Calculated properties

formula & symmetry & case & method & remark & result & measured \\
\hline
Ba6HfO8 & Fm-3m & at 2 GPa & HSEsol & - & calculated lowest direct band-gap energy E_dir 3.805 eV & - \\
rhombohedral Al4TeSeS2 & R3m & at a pressure of 4 GPa & vdW-DF3-opt2 & - & calculated lowest direct band-gap energy E_dir 1.205 eV & - \\
tetragonal Cs2Mg2AsSb & P4mm & - & WC & - & calculated lowest direct band-gap energy E_dir 1.036 eV & - \\
rhombohedral Cd2HgZnTe4 (cadmium mercury zinc telluride) & R3m & - & vdW-DF3-opt2 & doubtful: the gap is so narrow that the bands may be crossed or inverted & calculated lowest direct band-gap energy E_dir 0.096 eV & - \\
AlSb & F-43m & -1% uniaxial strain along [110] & r2SCAN & - & calculated lowest direct band-gap energy E_dir 1.980 eV & unstrained AlSb (zincblende, F-43m): smallest direct gap = 2.22 eV (298 K, electroreflectance) \\
CuInGeS4 & I-4 & +2% biaxial strain in the (100) plane & HSE06 & - & calculated lowest direct band-gap energy E_dir 2.252 eV & - \\
Li2PtH6 & Fm-3m & - & TPSSh & - & calculated lowest direct band-gap energy E_dir 5.483 eV & - \\
orthorhombic N & Cmcm & - & B1WC & - & calculated lowest direct band-gap energy E_dir 9.215 eV & N2 (Pa-3): optical gap = 8.5 eV (film, 6 K, VUV absorption) \\
rhombohedral ScAlPAs & R3m & ε_biax = +1% in the (11-20) plane & HSE06 & - & calculated lowest direct band-gap energy E_dir 2.142 eV & - \\
Cd5SSe3Te & R3m & - & HSE06 & - & calculated lowest direct band-gap energy E_dir 0.804 eV & - \\
orthorhombic Ba2WO5 (barium tungsten oxide) & Pnma & +3.6% [100] uniaxial strain & HSE06 & - & calculated lowest direct band-gap energy E_dir 4.373 eV & unstrained Ba2WO5 (Pnma): band gap = 3.9 eV (powder, UV-vis diffuse reflectance) \\
monoclinic Rb2Li2SnO4 (rubidium lithium tin oxide) & C2/m & - & HSE06 & - & calculated lowest direct band-gap energy E_dir 4.583 eV & - \\
monoclinic NaLa2TaO6 (sodium lanthanum tantalum oxide) & P21/c & under biaxial strain of -2.4% in the (010) plane, other dimensions fixed & HSE12s+SOC & - & calculated lowest direct band-gap energy E_dir 6.134 eV; strain energy 13.13 meV/atom; average in-plane stress (tensile positive) -6.836 GPa & - \\
rhombohedral Mo2SSeTe2 & R3m & under biaxial strain of +2.4% in the (0001) plane, other dimensions fixed & revPBE0 & - & calculated lowest direct band-gap energy E_dir 1.883 eV & - \\
orthorhombic AgPS & Pnma & ε_biax = -1.2% in the (001) plane & HSE06 & - & calculated lowest direct band-gap energy E_dir 1.065 eV; strain energy 1.570 meV/atom; average in-plane stress (tensile positive) -1.018 GPa & - \\
MgScNO & P4/mmm & -1.2% uniaxial strain along [001] & HSE06 & - & calculated lowest direct band-gap energy E_dir 1.988 eV & - \\